Simulation summary

GGA-PBEsol gives Cs2TlCl3 [Immm, No. 71] (+1.5% equibiaxial strain in (001), other strain components zero) (remark: without LO-TO splitting) an ω_max(Γ) of 124 cm^-1.
GGA-PBEsol gives Ca2RhAuN [P4/mmm, No. 123] (remark: without LO-TO splitting) an ω_max(Γ) of 827 cm^-1.
r²SCAN gives Bi12SnO20 [I23, No. 197] (-3.6% strain along the [111] axis, no transverse cell relaxation) (remark: without LO-TO splitting) an ω_max(Γ) of 655 cm^-1.
GGA-PBEsol predicts that Mo5W [C2/m, No. 12] (cell parameters taken from Mn5W) (remark: without LO-TO splitting) has an ω_max(Γ) of 459 cm^-1.
GGA-PBEsol gives AgBC4N4 [P-43m, No. 215] (under uniaxial strain of +1.5% in the [111] direction) (remark: without LO-TO splitting) an ω_max(Γ) of 2269 cm^-1.
HSE06+D3 predicts that PtS2Cl2 [C2/m, No. 12] (remark: without LO-TO splitting) has an ω_max(Γ) of 488 cm^-1.
GGA-PBEsol gives TaMo5 [Cmmm, No. 65] (at 10 gigapascals) (remark: without LO-TO splitting) an ω_max(Γ) of 283 cm^-1.
GGA-PBEsol gives Sn4HgPbS2Te4 [Cm] (remark: without LO-TO splitting) an ω_max(Γ) of 219 cm^-1.
GGA-PBEsol gives Na2SrSiO4 [I-42m, No. 121] (remark: without LO-TO splitting) an ω_max(Γ) of 848 cm^-1.
MACE-MPA-0 (machine-learned potential) gives Hf2Ti2O [P-3m1] (remark: without LO-TO splitting) an ω_max(Γ) of 327 cm^-1.
SevenNet-l3i5 (machine-learned potential) predicts that Pb2HfNbO6 [R3m, No. 160] (remark: without LO-TO splitting) has an ω_max(Γ) of 711 cm^-1.
HSE gives CoWN2 [P63mc] (remark: not the ground state; without LO-TO splitting) an ω_max(Γ) of 867 cm^-1.
PET-OMat-S (machine-learned potential) predicts that tetragonal AgGaS2 ((110) in-plane biaxial strain of +3%) (remark: without LO-TO splitting) has an ω_max(Γ) of 317 cm^-1. In the lab, unstrained AgGaS2 (I-42d) shows a highest zone-centre phonon of 368 cm⁻¹ (a transverse E mode).
MACE-MPA-0 (machine-learned potential) predicts that Mg3Zn3S4Te2 [P3m1, No. 156] (remark: without LO-TO splitting) has an ω_max(Γ) of 339 cm^-1.
Stillinger-Weber (force field) predicts that Cd4Zn2SeS3Te2 [C2, No. 5] ((001) in-plane biaxial strain of -3%) (remark: without LO-TO splitting) has an ω_max(Γ) of 423 cm^-1.
GGA-PBEsol predicts that Pb3Sn2S2Se3 [R3m, No. 160] ((11-20) in-plane biaxial strain of -0.5%) (remark: without LO-TO splitting) has an ω_max(Γ) of 221 cm^-1.